Calculated properties

## Zr2N2O (I4/mmm)
SevenNet-l3i5 (machine-learned potential) results
remark: without LO-TO splitting
highest zone-center phonon frequency: 727 cm⁻¹

## PbTe (lead telluride) (P63/mmc), -4.5% isotropic strain within the (0001) plane
DFT-LDA results
remark: without LO-TO splitting
highest zone-center phonon frequency: 116 cm⁻¹
experiment: unstrained PbTe (rock salt, Fm-3m): highest zone-centre phonon 18 cm⁻¹ (5 K, optical spectroscopy)